DFT results

* germanium(II) selenide (GeSe), 2D sheet: DFT (PBE) CBM effective mass 0.32 m0
* SnO2 in I4/m, -1.6% uniaxial strain along [001]: vdW-DF-cx CBM effective mass 0.29 m0; vs observed: unstrained SnO2 (P42/mnm): electron mass 0.3 m_e (density-of-states)
* PbMgSSe in P4/mmm, tetragonal: r2SCAN meta-GGA mean atomic volume 24.2 Å³ per atom
* HgCd<sub>2</sub>S<sub>2</sub>Se in P3m1, trigonal, -2.4% biaxial strain in the (0001) plane, other dimensions held: PBE+D3 theoretical band gap 0.28 eV
* ordered GaTe<sub>0.5</sub>S<sub>0.5</sub> in P4/mmm, tetragonal: PET-OMAD-S (machine-learned potential) modulus of rigidity (Hill average) 26.49 GPa, VRH-averaged elastic modulus E 69.69 GPa, stiffness matrix element C11 101.4 GPa, stiffness matrix element C12 45.03 GPa, stiffness matrix element C13 40.07 GPa, stiffness matrix element C33 113.1 GPa
* Y2GeSiO7 in Cm: DFT (PBEsol) CBM effective mass 0.47 m0
* GaYN2 in R3m: DFT (PBE) formation energy per atom -0.82 eV/atom
* AlBNAs in P-6m2, hexagonal, on the lattice of AlBNP: r²SCAN+D3(BJ) average distance from each atom to its closest neighbor 1.819 angstrom, average of the 3 shortest interatomic distances from the As site 1.819 angstrom
* Mg<sub>4</sub>Zn<sub>3</sub>O<sub>7</sub> in R-3m, rhombohedral, R-3m order with 14% unlike pairs: rigid-ion Morse (force field) mean atomic volume 9.3 Å³ per atom
* AuFeOS in R3m, rhombohedral, -1.2% biaxial strain in the (0001) plane: r2SCAN meta-GGA largest on-site spin moment 1.916 μ_B
* ordered Ba<sub>0.5</sub>Ca<sub>0.5</sub>Hf<sub>0.5</sub>Ti<sub>0.5</sub>O<sub>3</sub> in I-4, tetragonal, at 2.5 GPa: DFT-LDA hole conductivity effective mass (directional harmonic mean) 1.196 m0
* Ce<sub>2</sub>BaSnO<sub>6</sub> in R3, rhombohedral: MACE-MPA-0+D3(BJ) (machine-learned potential) (remark: without LO-TO splitting) highest Γ-point phonon frequency 662 1/cm
* NaCrOF<sub>3</sub> in P2<sub>1</sub>, monoclinic: PBE+U net magnetization 0.33 μB/atom
* TaNbTe4 in P-6m2, +2% biaxial strain in the (0001) plane: optB88-vdW electronic density of states near the Fermi level (within about 0.2 eV) 1.008 states/eV per atom
* Pb<sub>2</sub>NbZrO<sub>6</sub> in P4/mmm, tetragonal: r2SCAN meta-GGA mean atomic volume 13.9 Å³ per atom
* ordered In<sub>0.5</sub>Al<sub>0.5</sub>GaO<sub>3</sub> in R3, rhombohedral: DFT (PBE) a 5.132 angstrom, lattice constant c 13.82 angstrom, D<sub>calc</sub> 5.961 g/cm^3, average distance from each atom to its closest neighbor 1.956 angstrom, d<sub>min</sub>(In–first shell) 2.109 angstrom, longest In–neighbour distance in the first coordination sphere 2.287 angstrom
* Mo3ReSe8 in Pmm2: PBE+D3(BJ) electronic density of states near the Fermi level (within about 0.4 eV) 0.230 states/eV per atom
* rutile magnesium difluoride: PET-MAD-S 1.6 (machine-learned potential) mean atomic volume 10.8 Å³ per atom; vs observed: volume 10.87 Å³/atom (diffraction)
* LaIn3 in Pm-3m: DFT (PBEsol) (remark: doubtful) mean Fermi velocity ⟨v<sub>F</sub>⟩ 5.814 10⁵ m/s
* tetradymite-type Sb2SeTe2 in R-3m: r²SCAN+rVV10 mean atomic volume 31.0 Å³ per atom; vs observed: volume 30.32 Å³/atom (302 K, diffraction)
* Na4CaCS in P-6m2, +4.5% shear strain between [11-20] and [0001]: TPSS (remark: doubtful) electronic density of states near the Fermi level (within about 0.2 eV) 0.113 states/eV per atom
* BaGa<sub>2</sub>H<sub>2</sub> in P-3m1, trigonal, +1.5% uniaxial strain along [0001]: PET-MAD-S 1.6 (machine-learned potential) (remark: without LO-TO splitting) highest Γ-point phonon frequency 1472 1/cm
* CSi<sub>3</sub>O<sub>8</sub> in C2/m, monoclinic: MACE-MPA-0 (machine-learned potential) formation energy per atom -1.86 eV/atom
* Mg4PbSiO8 in F-43m, +3% biaxial strain in the (111) plane: DFT (PBEsol) a 8.556 angstrom, D<sub>calc</sub> 4.892 g/cm^3, average distance from each atom to its closest neighbor 1.909 angstrom, d<sub>min</sub>(Mg–first shell) 2.006 angstrom, longest Mg–neighbour distance in the first coordination sphere 2.261 angstrom, perpendicular strain ε<sub>⊥</sub> along the (111) normal -2.206 %